{"formula": "wurtzite ZnS", "sg": "P63mc", "xc": "PBE", "wavenumber of the lowest-lying optical phonon at the Brillouin zone centre (negative if imaginary) [cm-1]": 67.51}
{"formula": "SnSi3", "sg": "R3m, No. 160", "xc": "LDA", "V/N [Å^3/atom]": 22.6}
{"formula": "Nb5CN4", "sg": "R-3m", "case": "at 6 GPa", "xc": "PET-OMAD-S (machine-learned potential)", "V/N [Å^3/atom]": 10.4}
{"formula": "Al2Cd4AgIr", "sg": "R3m, No. 160", "case": "under 10 GPa pressure", "xc": "PET-OMat-S (machine-learned potential)", "V/N [Å^3/atom]": 18.2}
{"formula": "WMoS2Se2", "sg": "P-6m2, No. 187", "xc": "r²SCAN", "conduction-band effective mass [m0]": 0.63}
{"formula": "ZnSn2O3", "sg": "C2/m, No. 12", "case": "+2% (001) biaxial strain", "xc": "r²SCAN", "V/N [Å^3/atom]": 16.8}
{"formula": "CrHfN2", "sg": "P-6m2, No. 187", "xc": "PBEsol", "mean Fermi velocity ⟨v_F⟩ [10⁵ m/s]": 1.636}
{"formula": "HgCd4Te5", "sg": "R3m, No. 160", "case": "-1.6% (0001) biaxial strain", "xc": "Stillinger-Weber (force field)", "strain-induced change in total energy [meV per atom]": 4.358, "⟨σ_∥⟩ (tension positive) [GPa]": -1.310}
{"formula": "Mg8S4Se3Te", "sg": "P3m1, No. 156", "case": "(0001)-plane biaxial strain: +2.25%, cell clamped out of plane", "xc": "PBE", "average distance from each atom to its closest neighbor [Å]": 2.550, "shortest S nearest-neighbour distance [Å]": 2.469, "d_max from S to its first coordination shell [Å]": 2.566}
{"formula": "pyrochlore Hf2Y2O7", "case": "uniaxial strain ε = -2% along [001]", "xc": "r²SCAN", "V/N [Å^3/atom]": 12.8}
{"formula": "Al2Cu", "sg": "P-3m1", "xc": "LDA", "remark": "without LO-TO splitting", "maximum zone-center phonon frequency (no LO-TO splitting) [cm-1]": 350}
{"formula": "GeSiN2O", "sg": "P2_1, No. 4", "case": "+1.5% (010) biaxial strain", "xc": "MACE-MPA-0 (machine-learned potential)", "V/N [Å^3/atom]": 13.6}
{"formula": "defect chalcopyrite Ga2HgSe4", "sg": "I-4, No. 82", "case": "+1% (001) biaxial strain", "xc": "r²SCAN", "conduction-band effective mass [m0]": 0.14}
{"formula": "RhFeGe", "sg": "P-62m, No. 189", "case": "shear strain of +4.5% between the [11-20] and [1-100] directions", "xc": "PET-OMat-S (machine-learned potential)", "strain-induced change in total energy [meV per atom]": 4.107, "tangential stress [GPa]": 2.071}
{"formula": "FeNiS4", "sg": "P2/m", "xc": "MACE-MPA-0 (machine-learned potential)", "V/N [Å^3/atom]": 14.0}
{"formula": "zinc-blende BP", "sg": "F-43m", "case": "-1% uniaxial strain along [111]", "xc": "PBEsol", "static dielectric constant ε_0": 9.4, "lab value": "unstrained BP (F-43m): static permittivity = 11"}